Computed values

Calculations on InSb (P42/mnm) with r2SCANh yield a computed lowest direct band-gap energy E_dir of 0.480 eV. As measured, InSb (zincblende, F-43m) has a band gap of 0.18 eV (298 K).
With HSE06+D3, we obtain for C4H12Br6O4Ta2 (P-1) a computed lowest direct band-gap energy E_dir of 3.629 eV.
With N12-SX, we obtain for InTlF6 (R-3) (on the lattice of InRhF6) a computed lowest direct band-gap energy E_dir of 4.787 eV.
Calculations on ordered Hg0.5Mg0.5Se0.5Te0.5 (Pmn2_1) with r2SCAN yield a computed lowest direct band-gap energy E_dir of 0.771 eV.
With HSE06, we obtain for Ga6AlP6Sb (R3m) a computed lowest direct band-gap energy E_dir of 0.663 eV.
With HSE06, we obtain for Ag6SO6 (R-3) a computed lowest direct band-gap energy E_dir of 1.477 eV.
With vdW-DF, we obtain for Ca3Hf2S7 (I4/mmm) a computed lowest direct band-gap energy E_dir of 0.887 eV.
With r2SCAN, we obtain for ordered In0.5Ga0.5N (R3m) (+1.2% shear strain between [11-20] and [1-100]) a computed lowest direct band-gap energy E_dir of 0.490 eV. Experiment gives In0.5Ga0.5N (alloy, wurtzite, P63mc) a band gap of 1.75 eV (film, 295 K, optical absorption).
With GW (G0W0 from r2SCAN), we obtain for BaSrLaNbO6 (Cm) a computed lowest direct band-gap energy E_dir of 4.941 eV and a median optical transition energy of 9.514 eV.
Calculations on Be3CdS4 (P-43m) with DD-r2SCANH yield a computed lowest direct band-gap energy E_dir of 4.648 eV.
With HSE06+D3, we obtain for GeH3Cl (Cmc2_1) (at 3 GPa) a computed lowest direct band-gap energy E_dir of 6.077 eV.
Calculations on KC2N2I (C2/m) (+1% uniaxial strain along [010]) with r2SCAN yield a computed lowest direct band-gap energy E_dir of 5.125 eV.
With HISS, we obtain for Kr (Fm-3m) (at 6 GPa) a computed lowest direct band-gap energy E_dir of 9.767 eV and a reciprocal of the direction-averaged inverse hole effective mass of 0.998 m0. Experiment gives Kr (solid, Fm-3m) at ambient pressure a band gap of 11.7 eV.
With LDA, we obtain for LaFI2 (R3m) a computed lowest direct band-gap energy E_dir of 2.510 eV.
With HSE06+D3(BJ), we obtain for Hf2PtS2Se4 (Cm) a computed lowest direct band-gap energy E_dir of 1.657 eV.
With MGGAC, we obtain for AlIn5P4Sb2 (Cm) a computed lowest direct band-gap energy E_dir of 1.006 eV.
With mBEEF, we obtain for BeCd2Te2Se (Cm) (on the lattice of BeZn2Te2Se) a computed lowest direct band-gap energy E_dir of 1.434 eV.
Calculations on CBrN (R3m) with HSE06+D3 yield a computed lowest direct band-gap energy E_dir of 6.975 eV and a reciprocal of the direction-averaged inverse hole effective mass of 1.832 m0.
With B3LYP, we obtain for Sn2HfO4 (P42/mbc) a computed lowest direct band-gap energy E_dir of 3.457 eV, an arithmetic mean of the Voigt and Reuss shear moduli of 24.54 GPa, a VRH Young's modulus of 64.53 GPa, an elastic stiffness constant C11 of 67.15 GPa, an elastic stiffness constant C12 of 56.87 GPa and an elastic stiffness constant C13 of 29.48 GPa.
With SCAN0, we obtain for AgCuHgSiSe4 (I-4) a computed lowest direct band-gap energy E_dir of 1.622 eV and a median optical transition energy of 5.569 eV.
With RS-DDH, we obtain for CaMgPH (P6_3mc) a computed lowest direct band-gap energy E_dir of 3.329 eV.
With PBEsol, we obtain for ordered In0.5Al0.5Sb (R3m) (+1% biaxial strain in the (0001) plane) a computed lowest direct band-gap energy E_dir of 0.358 eV.
With rVV10, we obtain for C4H10 (P2_1/c) (-3.6% biaxial strain in the (001) plane, other dimensions held) a computed lowest direct band-gap energy E_dir of 7.071 eV.
Calculations on Sn2BiSbSe5 (Cmc2_1) with MGGAC yield a computed lowest direct band-gap energy E_dir of 0.506 eV.